LAK predicts that gallium antimonide (GaSb) has a volume of 30.6 Å³ per atom. SevenNet-0 (machine-learned potential) predicts that Ge$_{2}$N$_{4}$Si (space group Cc, #9) (-4.5% biaxial strain parallel to (010)) has a volume of 10.3 Å³ per atom. GLLB-SC predicts that a two-dimensional crystal of BiGeScTe$_{4}$ has a hole mass (harmonic mean over directions) of 0.476 m_e. PBE+D3(BJ) predicts that ordered MoS$_{0.75}$Se$_{0.75}$Te$_{0.5}$ (space group P3m1, #156) (+2.4% biaxial (0001) strain at constant perpendicular cell length) has an energy relative to the unstrained cell of 14.82 meV/atom and a mean in-plane stress, positive in tension of 5.005 GPa. DFT (PBEsol) gives ordered Cd$_{0.25}$Zn$_{0.75}$S$_{0.25}$Se$_{0.75}$ (space group R3m, #160) a mean electron mass of 0.10 electron masses. DFT (LDA) gives N$_{2}$WZr (space group P3m1, #156) a density of states within about 0.4 eV of the Fermi level of 0.370 states/eV per atom. HSE06@PBE gives AlGaInP$_{3}$ (space group Imm2, #44) a calculated smallest direct gap of 2.278 eV. DFT (LDA) predicts that Al4P2AsSb (space group P-42m) has a mean electron mass of 0.22 electron masses. rSCAN predicts that C$_{4}$Hf$_{3}$Nb$_{3}$ (space group P3m1, #156) (remark: doubtful: it includes the strain energy of another functional's geometry) has an energy of formation of -0.69 eV per atom. MACE-MPA-0 (machine-learned potential) gives GaNbO$_{6}$Pb$_{2}$ (space group P4/mmm, #123) (remark: without LO-TO splitting) a top optical phonon of 672 cm⁻¹. r2SCAN+D3(BJ) predicts that tetragonal magnesium fluoride (-1.2% biaxial strain parallel to (001)) (remark: without LO-TO splitting) has a top optical phonon of 541 cm⁻¹. In experiments on unstrained MgF2 (rutile, P42/mnm), the highest zone-centre phonon is 511.2 cm⁻¹ (single crystal, 300 K, Raman spectroscopy). DFT (PBEsol) gives ordered Sc$_{0.5}$In$_{0.5}$N (space group R-3m, #166) (remark: without LO-TO splitting) a top optical phonon of 609 cm⁻¹. PW91 predicts that CGePb$_{2}$ (space group P3m1, #156) (remark: doubtful) has a density of states within about 0.2 eV of the Fermi level of 0.307 states/eV per atom. DFT (PBEsol) predicts that Co$_{2}$NiPtSi$_{4}$ (space group Pm, #6) has an energy of formation of -0.65 eV per atom. GFN1-xTB (tight binding) gives Al$_{3}$AsP$_{2}$ (space group P3m1, #156) an elastic constant C44 of 29.80 GPa, a Poisson's ratio (Hill average) of 0.286, a Vickers hardness (empirical estimate) of 5.214 GPa, a longitudinal speed of sound in a polycrystal of 6.407 km/s, a transverse speed of sound in a polycrystal of 3.506 km/s and an elastic Debye temperature of 418.8 K. DFT (LDA) gives ordered Cd$_{0.5}$Zn$_{0.5}$WO$_{4}$ (space group P2, #3) (ε_[010] = +1.5%, uniaxial) a lattice constant a of 4.753 Å, a lattice constant b of 5.855 Å, a lattice constant c of 4.952 Å, a density of 8.115 g/cm³, a mean distance to the nearest neighbour of 1.887 Å and a shortest distance from Zn to its first shell of neighbours of 2.028 Å. PET-OMat-S (machine-learned potential) predicts that Au$_{2}$CuNi$_{3}$Sn$_{6}$ (space group P-3m1, #164) has an energy of formation of -0.20 eV per atom. DFT (r2SCAN) gives γ′-Ni3Al (space group Pm-3m) a net moment of 0.22 μB per atom. Experiment gives it a saturation moment per atom of 0.0575 μB (L12). PET-MAD-S 1.6 (machine-learned potential) predicts that magnesium hydride (MgH$_{2}$) (space group Imma, #74) (C2/m starting geometry) has an energy relative to the rutile structure of 128.3 meV/atom. PBEsol+U predicts that ordered Hf$_{0.5}$Zr$_{0.5}$SiO$_{4}$ (space group Immm, #71) has a volume of 10.2 Å³ per atom. MACE-MPA-0 (machine-learned potential) predicts that GeHf$_{2}$O$_{6}$ (space group C222, #21) has a volume of 22.2 Å³ per atom. DFT (PBEsol) gives Sn2SiGeO8 (space group P1) (-0.8% biaxial strain in the (010) plane) a volume of 17.9 Å³ per atom. PBE+D3 predicts that β-silicon nitride (ε_[0001] = +0.75%, uniaxial) has a mean electron mass of 0.50 electron masses. Experiment gives Si3N4 (amorphous) an electron mass of 0.5 m_e (film, approximate value). optB88-vdW gives rock-salt calcium sulfide a bulk modulus of 61 GPa. In experiments on CaS (Fm-3m), the bulk modulus is 56.7 GPa (298 K, isothermal).